- BaZnGaF₇ in P2₁/c: r2SCAN meta-GGA net moment 0.00 μB per atom
- ScMo2O6 in P21/c: HSE06 hybrid DFT theoretical band gap 0.00 eV
- strontium aluminate in P2₁/c: r2SCAN (on a learned potential's structures, which DFT didn't relax again where its forces were small, with any size correction from that potential's own relaxations) migration barrier for interstitial Cu along the easiest path 1.893 eV
- Ca₁₂(SO)(O₂)₅F₁₂ in P1: r2SCAN meta-GGA volume 13.5 Å³ per atom
- TiV₂Ga in Cmcm: DFT (PBEsol) net moment 0.00 μB per atom
- Y3Pd2 in R-3, (11-20) surface: r2SCAN meta-GGA work function 2.93 eV
- FeCo2Al8 in Immm: r2SCAN, from the Fermi surface mean plasma frequency 2.79 eV
- Ho₄Sb₃ in I4̄3d: r2SCAN meta-GGA share of the equilibrium shape on {100} 1.6 %
- Bi₂₄ZrSb₇Se₄₈ in P1: r2SCAN+rVV10 density 7.00 g/cm³, energy above competing phases 42 meV/atom, cohesive energy 3.11 eV/atom, states at Fermi level 0.11 per eV per atom
- Cu2V2O7 in Fdd2: r2SCAN meta-GGA largest atomic moment 0.65 μB, magnetisation 0.00 T, lead of parallel spins over the best other order -10 meV per magnetic atom [experiment: ordered moment 0.93 μB (for Cu, neutron diffraction)]
- NiCdBi in F4̄3m, (1 1 1) face: the study of adsorption in HSE06 (starting from r2SCAN's structures) adsorption energy of H by HSE06 -0.307 eV, adsorption energy of CO by HSE06 -1.38 eV, adsorption energy of H less that of CO by HSE06 1.07 eV
- calcium zirconate in R3c: r2SCAN meta-GGA energy of formation -3.58 eV per atom [experiment: CaZrO3 (Pnma): formation enthalpy -1767 kJ/mol, or -3.662 eV/atom (298 K, Kubaschewski's thermochemical tables)]